First-principles data

* C$_{18}$H$_{16}$N$_{4}$O$_{2}$ (P-1), at p = 6 GPa: GLLB-SC hole mass (harmonic mean over directions) 2.869 m_e
* AlGa$_{2}$P$_{3}$ (Cm), ε$_{biax}$ = -1% in the (010) plane: WC hole mass (harmonic mean over directions) 0.327 m_e
* Li$_{4}$H$_{16}$PN$_{3}$C$_{4}$O$_{12}$ (P1): r2SCAN+D3(BJ) (remark: doubtful) hole mass (harmonic mean over directions) 6.821 m_e
* Al$_{2}$Zn$_{3}$S$_{5}$Se (R3): AM05 hole mass (harmonic mean over directions) 1.265 m_e
* MnNb2O6 (P42/mnm): GGA-PBEsol (remark: doubtful) hole mass (harmonic mean over directions) 1.075 m_e
* C22H10Cl4N2 (P-1), at 3 GPa: r2SCAN+rVV10 (remark: doubtful) hole mass (harmonic mean over directions) 1.447 m_e
* C$_{18}$H$_{14}$O$_{2}$Te$_{2}$ (P-1): r2SCAN+D3(BJ) (remark: doubtful) hole mass (harmonic mean over directions) 0.694 m_e
* Rb$_{2}$HCl (P4/mmm): GGA-PBEsol hole mass (harmonic mean over directions) 1.394 m_e, shear modulus (Hill average) 8.53 GPa, Young's modulus (Hill average) 21.52 GPa, elastic constant C11 25.81 GPa, elastic constant C12 14.28 GPa
* Sb$_{2}$O$_{3}$ (P2$_{1}$/m), at p = 2 GPa: r2SCAN+D3(BJ) (remark: doubtful) hole mass (harmonic mean over directions) 1.041 m_e
* Fr$_{2}$AsOF$_{5}$ (I4mm), uniaxially strained by -1.6% along [110]: r2SCAN meta-GGA (remark: doubtful) hole mass (harmonic mean over directions) 2.759 m_e
* Cd3Be3S2Se4 (P3m1): GGA-PBEsol hole mass (harmonic mean over directions) 0.456 m_e
* calcium ferrite-type Al$_{2}$CaO$_{4}$, at p = 16 GPa: GLLB-SC hole mass (harmonic mean over directions) 1.607 m_e
* FeRbO$_{6}$I (P312), at p = 20 GPa: GGA-PBEsol (remark: doubtful: it relaxed to a cell whose proportions differ from the given one's by over 8%) hole mass (harmonic mean over directions) 1.384 m_e, largest spin moment on one atom 1.629 μB
* NbKO$_{3}$ (Pm-3m): WC (remark: doubtful) hole mass (harmonic mean over directions) 1.464 m_e
* Zn$_{4}$S$_{2}$SeTe (Ama2): AK13 hole mass (harmonic mean over directions) 0.405 m_e
* Cu2AlGaO4 (R-3m): r2SCAN meta-GGA (remark: doubtful: two programs disagree under PBEsol) hole mass (harmonic mean over directions) 2.055 m_e
* C2H6S2 (P212121): rVV10 hole mass (harmonic mean over directions) 4.028 m_e
* YGeTaO$_{6}$ (P312): mBJ hole mass (harmonic mean over directions) 2.557 m_e, median energy of the optical transitions 10.52 eV
* Y$_{2}$Si$_{2}$O$_{7}$ (Fd-3m), uniaxially strained by -0.5% along [110]: GGA-PBEsol (remark: doubtful) hole mass (harmonic mean over directions) 1.452 m_e
* WSr$_{3}$O$_{6}$ (Fm-3m): mBJ (remark: doubtful) hole mass (harmonic mean over directions) 2.132 m_e
* LiSbO$_{2}$ (P4/nmm): r2SCAN+D3(BJ) hole mass (harmonic mean over directions) 0.612 m_e, median energy of the optical transitions 4.567 eV
* Ga$_{2}$Y$_{2}$Sc$_{3}$N$_{7}$ (R3m), ε$_{biax}$ = +2.4% in the (0001) plane: EV93 hole mass (harmonic mean over directions) 0.521 m_e
* C6H10N4O (P-1), at 1 GPa: EV93 (remark: doubtful) hole mass (harmonic mean over directions) 4.784 m_e
* Zn$_{2}$SSe (Cm), uniaxially strained by +1% along [100]: MS2 hole mass (harmonic mean over directions) 0.407 m_e
* wolframite-type GaTaO4 (P2/c), +3% biaxial strain in the (001) plane: SG4 (remark: doubtful) hole mass (harmonic mean over directions) 1.607 m_e
* Mg2YBiO6 (R3): TASK (remark: doubtful) hole mass (harmonic mean over directions) 4.309 m_e
* Hf$_{2}$GeSiO$_{8}$ (P2/m): MS1 hole mass (harmonic mean over directions) 1.736 m_e
* CsK2AsO4 (I-42m), -1% uniaxial strain along [110]: r2SCAN meta-GGA (remark: doubtful) hole mass (harmonic mean over directions) 3.507 m_e
* FeSi2 (Cmce), -1.5% biaxial strain in the (100) plane: GLLB-SC hole mass (harmonic mean over directions) 0.242 m_e; vs measured: unstrained FeSi2 (Cmce): hole mass 0.9 m_e (multi-band fit to Udono's measured conductivity)
* CdHgMgS$_{3}$ (P3m1), in the MgHgZnS$_{3}$ lattice: r2SCAN meta-GGA hole mass (harmonic mean over directions) 0.344 m_e
* C4Cl6Ge2O4Ru (P21/c), at 3 GPa: optPBE-vdW (remark: doubtful) hole mass (harmonic mean over directions) 3.288 m_e
* wolframite TaInO$_{4}$ (P2/c): r2SCAN meta-GGA hole mass (harmonic mean over directions) 2.002 m_e, shear modulus (Hill average) 76.26 GPa, Young's modulus (Hill average) 201.8 GPa, Poisson's ratio (Hill average) 0.323, longitudinal speed of sound in a polycrystal 5.969 km/s